Calculated properties

1. 1T-SnSe2 (space group P-3m1), +1.5% uniaxial strain along [11-20]: HSE06+D3(BJ) theoretical band gap 1.05 eV; vs lab value: unstrained SnSe2 (CdI2 type, P-3m1): band gap = 1.03 eV (single crystal, 77 K, indirect, forbidden transitions, phonon energy ignored, optical absorption edge)
2. La₂InSi (space group Amm2): PET-OMAD-S (machine-learned potential) shear modulus (Hill average) 22.34 GPa, Young's modulus (Hill average) 59.67 GPa, Poisson's ratio (Hill average) 0.336, longitudinal speed of sound in a polycrystal 3.820 km/s, transverse speed of sound in a polycrystal 1.900 km/s, elastic Debye temperature 208.5 K
3. NbCoSi (space group F-43m): EV93 birefringence (extraordinary less ordinary index) 0.000
4. In2Si2O7 (space group C2/m), +1% uniaxial strain along [001]: DFT-HSE06 lattice constant a 6.619 Å, lattice constant b 8.606 Å, lattice constant c 4.763 Å, density 4.998 g/cm³, mean distance to the nearest neighbour 1.715 Å, shortest distance from O to its first shell of neighbours 1.611 Å; vs lab value: In2Si2O7 (C2/m): a = 6.626, b = 8.604, c = 4.707 Å (single crystal, 300 K, single-crystal X-ray diffraction, on the paper's own axes); unstrained In2Si2O7 (C2/m): density = 5.112 g/cm³
5. CsLaTe₂O₈ (space group P-3m1): DFT-PBEsol (remark: without LO-TO splitting) top optical phonon 849 cm-1
6. CsZnBiF6 (space group P312), -1% biaxial strain in the (10-10) plane: DFT-PBEsol theoretical smallest direct gap 4.726 eV
7. K3In2I5 (space group C2/m): DFT-PBEsol volume 41.8 Å³/atom
8. Y₂AuCuGe₂ (space group P3m1): PET-OMAD-S (machine-learned potential) energy of formation -0.82 eV/atom
9. Sc₃Bi₂S (space group C2/m): BEEF-vdW density of states within about 0.4 eV of the Fermi level 0.517 states/eV per atom
10. CsLi₂P (space group R-3m): PBEsol+D3(BJ) (remark: without LO-TO splitting) top optical phonon 494 cm-1
11. ScGe₂InSeS₄ (space group Cm): DFT-r2SCAN (remark: doubtful) mean electronic relative permittivity 12.90, long-wavelength refractive index (mean over directions) 3.592
12. HgI (space group I4/mmm): PET-OMAD-S+D3(BJ) (machine-learned potential) (remark: without LO-TO splitting) top optical phonon 205 cm-1; vs lab value: highest zone-centre phonon = 194 cm⁻¹ (Raman and infrared spectroscopy)
13. Cs₂CaCd₂Te₄ (space group C2/m): DFT-r2SCAN lowest optical phonon at the zone centre (negative if imaginary) 40.28 cm⁻¹, mean electronic relative permittivity 5.298, long-wavelength refractive index (mean over directions) 2.302
14. Ta₄NbW (space group C2/m), -0.8% biaxial strain in the (010) plane: DFT-r2SCAN density of states within about 0.2 eV of the Fermi level 1.093 states/eV per atom, energy relative to the unstrained cell 2.292 meV/atom, mean in-plane stress, positive in tension -2.560 GPa
15. HfPd₆In (space group P4/mmm): DFT-PBEsol density of states within about 0.2 eV of the Fermi level 0.408 states/eV per atom, shear modulus (Hill average) 74.07 GPa, Young's modulus (Hill average) 196.0 GPa, elastic constant C11 250.0 GPa, elastic constant C12 155.0 GPa, elastic constant C13 152.2 GPa
16. Pb₃Sn₃S₄Se₂ (space group P3m1), +2% uniaxial strain along [0001], other dimensions held: DFT-PBEsol energy relative to the unstrained cell 2.527 meV/atom, uniaxial stress, positive in tension 1.559 GPa
17. MgCdZnTe₂Se (space group C2): DFT-r2SCAN lattice constant a 6.208 Å, lattice constant b 18.77 Å, lattice constant c 6.205 Å, density 4.928 g/cm³, mean distance to the nearest neighbour 2.619 Å, β of the conventional cell 90.07 °
18. SrAg₂P₂ (space group I4/mmm), on the lattice of SrPd2P2: DFT-HSE06 density of states within about 0.2 eV of the Fermi level 0.085 states/eV per atom
19. GaAl₂As₃ (space group Cmc2₁): DFT-PBEsol lowest optical phonon at the zone centre (negative if imaginary) 57.26 cm⁻¹
20. CaIrPd (space group Imma): v2-sregTM density of states within about 0.2 eV of the Fermi level 0.558 states/eV per atom
21. Li4RaSb2 (space group R-3m), +1% biaxial strain in the (0001) plane: DFT-HSE06 lowest optical phonon at the zone centre (negative if imaginary) 59.16 cm⁻¹
22. Ca₂ZnAs₂ (space group Cmc2₁): DFT-PBEsol bulk modulus 51 GPa
23. NaLiH₄O₂BrI (space group Pm), at 8 GPa: DFT-HSE06 volume 12.5 Å³/atom
24. Ru₃NiSi₂ (space group P-4m2): DFT-r2SCAN energy of formation -0.22 eV/atom